DFT-PBEsol predicts that zinc-blende CdTe in F-43m (+3% uniaxial strain along [110]) (remark: without LO-TO splitting) has a highest optical phonon frequency at Γ of 141 cm-1. Measurements on unstrained CdTe (F-43m) find a highest zone-centre phonon of 141 cm⁻¹ (Raman scattering).